{"formula": "antifluorite magnesium stannide", "case": "(001) plane strained biaxially by +1.5%", "xc": "DFT (r2SCAN)", "remark": "without LO-TO splitting", "top zone-centre optical mode [1/cm]": 228, "experiment": "unstrained Mg2Sn (antifluorite, Fm-3m): highest zone-centre phonon 221 cm⁻¹ (ceramic, 300 K, Raman spectroscopy)"}
{"formula": "α-hafnium", "case": "+6.75% shear deformation between [1-100] and [11-20]", "xc": "DFT (PBE)", "remark": "without LO-TO splitting", "top zone-centre optical mode [1/cm]": 93}
{"formula": "sphalerite zinc telluride", "xc": "revPBE", "remark": "without LO-TO splitting", "top zone-centre optical mode [1/cm]": 161, "experiment": "highest zone-centre phonon 177 cm⁻¹ (zinc blende, single crystal, 300 K, off-resonance Raman)"}
{"formula": "Ga₂Zn₃", "sg": "R-3m, No. 166", "xc": "DFT (PBEsol)", "remark": "without LO-TO splitting", "top zone-centre optical mode [1/cm]": 188}
{"formula": "fluorite-type AuGa₂", "xc": "CHGNet 0.3.0 (machine-learned potential)", "remark": "without LO-TO splitting", "top zone-centre optical mode [1/cm]": 98}
{"formula": "PbPd₃", "sg": "Pm-3m, No. 221", "xc": "DFT (PBEsol)", "remark": "without LO-TO splitting", "top zone-centre optical mode [1/cm]": 185}
{"formula": "BeS₂Zn", "sg": "R3m, No. 160", "xc": "PET-OMAD-S (machine-learned potential)", "remark": "without LO-TO splitting", "top zone-centre optical mode [1/cm]": 578}
{"formula": "minrecordite (C₂CaO₆Zn)", "xc": "DFT (PBEsol)", "remark": "without LO-TO splitting", "top zone-centre optical mode [1/cm]": 1412}
{"formula": "C₂SiTa", "sg": "P3m1, No. 156", "xc": "PET-MAD-S 1.6 (machine-learned potential)", "remark": "without LO-TO splitting", "top zone-centre optical mode [1/cm]": 775}
{"formula": "ordered In₀.₅Sc₀.₅N", "sg": "P-4m2, No. 115", "case": "lattice fixed to that of InGaN₂", "xc": "DFT (PBEsol)", "remark": "without LO-TO splitting", "top zone-centre optical mode [1/cm]": 681}
{"formula": "AlInN₃Sc", "sg": "P3m1, No. 156", "case": "+3% [0001] uniaxial strain, lateral dimensions fixed", "xc": "DFT (PBEsol)", "remark": "without LO-TO splitting", "top zone-centre optical mode [1/cm]": 640}
{"formula": "BGaP₂", "sg": "P-4m2, No. 115", "xc": "PBE+D3(BJ)", "remark": "without LO-TO splitting", "top zone-centre optical mode [1/cm]": 691}
{"formula": "CsCl-type PdCa", "sg": "Pm-3m", "xc": "DFT (PBEsol)", "remark": "without LO-TO splitting", "top zone-centre optical mode [1/cm]": 162}
{"formula": "cubic Laves phase lanthanum dialuminide", "sg": "Fd-3m, No. 227", "xc": "DFT (PBEsol)", "remark": "without LO-TO splitting", "top zone-centre optical mode [1/cm]": 329}
{"formula": "tantalum phosphide", "sg": "I4₁md, No. 109", "xc": "DFT (PBEsol)", "remark": "without LO-TO splitting", "top zone-centre optical mode [1/cm]": 409, "experiment": "highest zone-centre phonon 411 cm⁻¹ (single crystal, Raman at room temperature)"}
{"formula": "lithium borocarbide", "sg": "P6₃/mmc, No. 194", "case": "under 6 GPa pressure", "xc": "DFT (PBEsol)", "remark": "without LO-TO splitting", "top zone-centre optical mode [1/cm]": 1214, "experiment": "LiBC (hexagonal, ordered B-C layers, P63/mmc) at ambient pressure: highest zone-centre phonon 1180 cm⁻¹ (infrared reflectivity)"}
{"formula": "zinc-blende beryllium selenide", "case": "under 10 GPa pressure", "xc": "DFT (LDA)", "remark": "without LO-TO splitting", "top zone-centre optical mode [1/cm]": 594, "experiment": "BeSe (F-43m): highest zone-centre phonon 501 cm⁻¹ (film, Raman scattering)"}
{"formula": "AuK₂P", "sg": "Cmcm, No. 63", "xc": "PET-OMAD-S (machine-learned potential)", "remark": "without LO-TO splitting", "top zone-centre optical mode [1/cm]": 316}
{"formula": "MoN₂Ta", "sg": "P-6m2, No. 187", "xc": "PET-OMAD-S (machine-learned potential)", "remark": "without LO-TO splitting", "top zone-centre optical mode [1/cm]": 580}
{"formula": "γ-cuprous bromide", "sg": "F-43m, No. 216", "xc": "DFT (PBEsol)", "remark": "without LO-TO splitting", "top zone-centre optical mode [1/cm]": 145, "experiment": "highest zone-centre phonon 135 cm⁻¹ (77 K, inelastic neutron scattering)"}
{"formula": "delafossite copper gallium oxide", "case": "under 20 GPa pressure", "xc": "PET-OMAD-S (machine-learned potential)", "remark": "without LO-TO splitting", "top zone-centre optical mode [1/cm]": 788, "experiment": "CuGaO2 (rhombohedral delafossite, R-3m) at ambient pressure: highest zone-centre phonon 729 cm⁻¹ (Raman spectroscopy)"}
{"formula": "rock-salt lead(II) selenide", "case": "(001) plane strained biaxially by -0.8%", "xc": "TPSS", "remark": "without LO-TO splitting", "top zone-centre optical mode [1/cm]": 64, "experiment": "unstrained PbSe (Fm-3m): zone-centre TO phonon 5.4 meV (far-infrared reflection)"}
{"formula": "CsCl-type GaIr", "sg": "Pm-3m, No. 221", "case": "lattice fixed to that of IrAl", "xc": "DFT (PBEsol)", "remark": "without LO-TO splitting", "top zone-centre optical mode [1/cm]": 195}
{"formula": "α-titanium", "case": "(0001) plane strained biaxially by -3.6%", "xc": "GFN1-xTB (tight binding)", "remark": "without LO-TO splitting", "top zone-centre optical mode [1/cm]": 305}
{"formula": "Ga₂Ge", "sg": "I4/mcm, No. 140", "xc": "DFT (PBEsol)", "remark": "without LO-TO splitting", "top zone-centre optical mode [1/cm]": 185}
{"formula": "WGeSi", "sg": "P4/nmm", "xc": "DFT (PBEsol)", "remark": "without LO-TO splitting", "top zone-centre optical mode [1/cm]": 406}
{"formula": "Al₂InP₂Sb", "sg": "I-4m2, No. 119", "xc": "DFT (PBEsol)", "remark": "without LO-TO splitting", "top zone-centre optical mode [1/cm]": 395}
{"formula": "rock-salt sodium bromide", "sg": "Fm-3m, No. 225", "xc": "DFT (PBEsol)", "remark": "without LO-TO splitting", "top zone-centre optical mode [1/cm]": 137, "experiment": "NaBr (Fm-3m): highest zone-centre phonon 135 cm⁻¹ (film, far-infrared transmission)"}
{"formula": "wurtzite MgSe", "sg": "P63mc", "xc": "DFT (PBEsol)", "remark": "without LO-TO splitting", "top zone-centre optical mode [1/cm]": 289}
{"formula": "rhombohedral germanium monotelluride", "case": "under biaxial strain of -3% in the (0001) plane, other dimensions fixed", "xc": "DFT (PBE)", "remark": "without LO-TO splitting", "top zone-centre optical mode [1/cm]": 140, "experiment": "unstrained GeTe (rhombohedral, R3m): highest zone-centre phonon 123 cm⁻¹ (A1 mode, Raman)"}
{"formula": "ordered Al₀.₅In₀.₅Se", "sg": "I4/mcm, No. 140", "xc": "PET-OMAD-S (machine-learned potential)", "remark": "without LO-TO splitting", "top zone-centre optical mode [1/cm]": 234}
{"formula": "disodium oxide", "sg": "Fm-3m, No. 225", "xc": "PET-OMAD-S (machine-learned potential)", "remark": "without LO-TO splitting", "top zone-centre optical mode [1/cm]": 274}